Simulation summary

With r2SCAN meta-GGA, we obtain for Sc2Ti2O7 [Fd-3m, cubic] a theoretical density of 4.177 g/cm^3, an average distance from each atom to its closest neighbor of 1.987 angstrom, a unit cell dimension a of 9.818 angstrom and an average of the 8 shortest interatomic distances from the Sc site of 2.301 angstrom.
With DFT (PBEsol), we obtain for zinc-blende indium phosphide (+3% biaxial strain in the (001) plane) a theoretical density of 4.675 g/cm^3, an average distance from each atom to its closest neighbor of 2.564 angstrom, a smallest first-neighbour distance of phosphorus of 2.564 angstrom, a d_max from P to its first coordination shell of 2.564 angstrom and an εzz (z normal to the (001) plane) of -3.454 %. In the lab, unstrained InP (cubic, F-43m) shows a density of 4.79 g/cm³.
With DFT (PBE), we obtain for gold (Au) [Fm-3m, cubic] a theoretical density of 17.97 g/cm^3, an average distance from each atom to its closest neighbor of 2.952 angstrom, a unit cell dimension a of 4.175 angstrom and an average of the 12 shortest interatomic distances from the Au site of 2.952 angstrom. In the lab, it shows a density of 19.32 g/cm³ (cast) and a = 4.08 Å (fcc).
With DFT (PBE), we obtain for LaYTa2S8 [Cm] a theoretical density of 4.898 g/cm^3, an average distance from each atom to its closest neighbor of 2.455 angstrom, a unit cell dimension a of 18.16 angstrom, a unit-cell parameter b of 4.767 angstrom, a c-axis length of 6.627 angstrom and a ∠(a, c) of the conventional cell of 90.66 deg.
With r2SCAN meta-GGA, we obtain for YLaO3 [P3m1, trigonal] a theoretical density of 6.112 g/cm^3, an average distance from each atom to its closest neighbor of 2.329 angstrom, a unit cell dimension a of 3.801 angstrom, a c-axis length of 5.990 angstrom and an average of the 4 shortest interatomic distances from the La site of 2.400 angstrom.
With DFT (PBE), we obtain for Y3InN4 [R-3m, rhombohedral] a theoretical density of 6.338 g/cm^3, an average distance from each atom to its closest neighbor of 2.422 angstrom, a unit cell dimension a of 3.460 angstrom, a c-axis length of 33.17 angstrom and an average of the 6 shortest interatomic distances from the In site of 2.408 angstrom.
Calculations on KLaHf2S6 [P4/mmm] with DFT (PBEsol) yield a theoretical density of 5.140 g/cm^3, an average distance from each atom to its closest neighbor of 2.638 angstrom, a unit cell dimension a of 4.898 angstrom, a c-axis length of 9.796 angstrom and an average of the 2 shortest interatomic distances from the S site of 2.465 angstrom.
With DFT (PBEsol), we obtain for Ba3Pb3Ta4S16 [C2/m, monoclinic] a theoretical density of 5.288 g/cm^3, an average distance from each atom to its closest neighbor of 2.419 angstrom, a unit cell dimension a of 17.75 angstrom, a unit-cell parameter b of 6.832 angstrom, a c-axis length of 12.37 angstrom and a ∠(a, c) of the conventional cell of 108.0 deg.
Calculations on rock-salt indium arsenide (+0.8% uniaxial strain along [110]) with DFT (PBEsol) yield a theoretical density of 6.953 g/cm^3, an average distance from each atom to its closest neighbor of 2.825 angstrom, a smallest first-neighbour distance of indium of 2.825 angstrom, a d_max from In to its first coordination shell of 2.832 angstrom and a mean transverse normal strain of -0.266 %. As measured, unstrained InAs (F-43m) has a density of 5.66 g/cm³ (given as specific gravity).
Calculations on HTaO3 [R-3, rhombohedral] with DFT (PBEsol) yield a theoretical density of 6.745 g/cm^3, an average distance from each atom to its closest neighbor of 1.620 angstrom, a unit cell dimension a of 4.931 angstrom, a c-axis length of 16.13 angstrom and an average of the 6 shortest interatomic distances from the H site of 2.026 angstrom.
Calculations on FeNi [R-3m, rhombohedral] with DFT (PBEsol) yield a theoretical density of 8.820 g/cm^3, an average distance from each atom to its closest neighbor of 2.473 angstrom, a unit cell dimension a of 2.473 angstrom, a c-axis length of 12.21 angstrom and an average of the 12 shortest interatomic distances from the Ni site of 2.480 angstrom. In the lab, FeNi (tetrataenite, P4/mmm) shows a density of 8.28 g/cm³.
With DFT-LDA, we obtain for BaSiCO [P3m1, trigonal] a theoretical density of 4.567 g/cm^3, an average distance from each atom to its closest neighbor of 2.016 angstrom, a unit cell dimension a of 3.596 angstrom, a c-axis length of 6.281 angstrom and an average of the 4 shortest interatomic distances from the Ba site of 2.536 angstrom.